| Formula | Space group | System | expt. | Functional | Remark | Result |
|---|---|---|---|---|---|---|
| lanthanum dititanate (La2Ti2O7) | Cmc2_1 | - | La2Ti2O7 (P21): optical gap = 4.0 eV | DFT (r2SCAN) | - | calculated band gap 3.28 eV |
| AlC2KO6 | R-3c | - | - | hybrid DFT (HSE06) | - | calculated least direct gap 7.11 eV |
| CrF5Mn | C2/c | - | volume = 12.86 Å³/atom (diffraction) | DFT (PBE) | - | volume 13.3 Å³ per atom |
| C2TaW | R-3m | - | - | DFT (PBE) | - | volume 10.8 Å³ per atom |
| Cr3Li5O8 | P4_32_12 | - | - | r2SCAN+U | - | volume 8.4 Å³ per atom |
| LaSnZn | P6_3/mmc | - | - | DFT (r2SCAN) | - | net moment 0.00 μB per atom |
| Ti2GaC MAX phase | P63/mmc | - | - | DFT (r2SCAN) | - | net moment 0.00 μB per atom |
| pentaniobium trisilicide (Nb5Si3) | I4/mcm | - | formation enthalpy = -485.3 kJ/mol, or -0.6287 eV/atom (298 K) | DFT-LDA | - | energy of formation -0.72 eV per atom |
| magnesite (magnesium carbonate) | - | - | - | hybrid DFT (HSE06) | - | net moment 0.00 μB per atom |
| bismuth oxysulphide (Bi2O2S) | P-3m1 | - | - | r2SCAN+D4 | - | calculated band gap 1.95 eV |
| LuScS3 | Pnma | - | - | hybrid DFT (HSE06) | - | calculated band gap 2.70 eV |
| iron tetrapolyvanadate (Fe2V4O13) | C2/m | - | Fe2V4O13 (phase not stated): density = 3.12 g/cm³ (crystalline phase) | r2SCAN+U | - | density 3.78 g/cm³ |
| B4Mo2NbV | Amm2 | - | - | DFT (r2SCAN) | - | shear modulus 210.6 GPa; Young's modulus 512 GPa |
| Ca2Ag3Pb | P-6m2 | - | - | DFT (r2SCAN) | - | shear modulus 23 GPa; Young's modulus 59 GPa |
| ordered Rb0.4Na0.6N3 | P-1 | - | - | DFT (r2SCAN) | - | calculated band gap 4.80 eV |
| Br4Cs2Mg | I4/mmm | - | - | HSEsol | - | net moment 0.00 μB per atom |
| Cl3HO4S2 | P-1 | - | - | r2SCAN+D4 | - | density 2.09 g/cm³; energy above competing phases 109 meV/atom |
| TmTaO4 | P2/c | - | - | DFT (r2SCAN) | - | volume 11.9 Å³ per atom |
| Ga3Hf4Ti | I4/mcm | - | - | DFT (PBE) | - | volume 18.9 Å³ per atom |
| TlTiSe2 | R3m | - | - | r2SCAN+rVV10 | the magnetic order is undecided | net moment 0.11 μB per atom |
| Al4NdRhSi2 | P4/mmm | - | - | DFT (PBE) | 4f moments left out | net moment 0.00 μB per atom |
| BaNiO5Yb2 | Immm | - | - | r2SCAN+U | - | energy of formation -2.89 eV per atom |
| Ba3CuN4Nb | P4/nmm | nonmagnetic calculation | - | DFT (r2SCAN) | - | calculated band gap 0.00 eV |
| NaGd2CrS5 | Cmcm | - | - | DFT (PBE) | - | largest atomic moment 6.85 μB; magnetisation 0.64 T; lead of parallel spins over the best other order -17 meV per magnetic atom |